Computed values

TiNbPt<sub>8</sub> (space group R-3m)
functional: DFT (r2SCAN)
magnetic moment: 0.0 μB per atom

Ba2IrAu (space group Fm-3m), (111) surface
functional: DFT-PBE
surface energy: 0.5 J/m²

Ba₃PbN (space group Pm-3m)
functional: r²SCAN+rVV10
remark: the magnetic order is undecided
largest atomic moment: 0.30 μB
magnetisation: 0.06 T
size of the spin polarisation at Fermi level: 81 %
lead of parallel spins over the best other order: 3 meV per magnetic atom

CHA-type AlAsO4 with Zn and a proton
functional: r²SCAN-D4 geometry with tabulated atomic radii
largest sphere that passes: 3.0 Å

V<sub>2</sub>Si<sub>2</sub>O<sub>9</sub> (space group C2/c)
functional: DFT (r2SCAN)
density: 3.15 g/cm³
energy above competing phases: 49 meV/atom
cohesive energy: 6.08 eV/atom

BiGaS3 (space group Ama2)
functional: G0W0 from r²SCAN
calculated band gap by G0W0: 2.63 eV

In2TeSe4 (space group I4/m)
functional: r²SCAN+rVV10
density: 5.61 g/cm³
energy above competing phases: -2 meV/atom
cohesive energy: 3.15 eV/atom

Mg<sub>4</sub>Rh<sub>7</sub>P<sub>6</sub> (space group Im-3m)
functional: DFT (r2SCAN)
density: 6.89 g/cm³
energy above competing phases: -12 meV/atom
cohesive energy: 4.68 eV/atom
states at Fermi level: 0.26 per eV per atom

Ta-doped WSe<sub>2</sub> (10^20.7 cm⁻³) grown at 1000 °C with an anion share of 0.6
functional: VASP (PBEsol with hybrid band edges)
remark: an upper limit
log10 of the compensating charge per cm³: 12

TlInBr<sub>4</sub>Cl<sub>2</sub> (space group C2/m)
functional: hybrid DFT (HSE06)
calculated band gap: 2.7 eV

Be<sub>4</sub>GaAsTe<sub>4</sub> (space group R3m)
functional: hybrid DFT (HSE06)
calculated least direct gap: 2.13 eV

GaP, doped with 10^17.24 cm⁻³ Zn, grown at 650 °C with anion share 0.5
functional: HSE (33% exact exchange) defect energies in mass action
remark: in holes, at the solubility limit
log10 of the doping limit per cm³: 18.32

InSe: monolayer InSe with 2 O added and 1 Se removed, structure 8017f7
functional: DFT (r2SCAN)
energy from the start: -1.62 eV

monocalcium gallate (space group Cmcm)
functional: DFT (r2SCAN)
volume: 10 Å³ per atom
experimental value: CaGa2O4 (P21/c): volume = 13.29 Å³/atom (diffraction)

Y2O2BrCl (space group P4mm)
functional: DD-r²SCANH with spin-orbit coupling
calculated band gap: 7.1 eV

CeTc2 (space group Fd-3m)
functional: DFT-PBE
formation energy: 0.0 eV per atom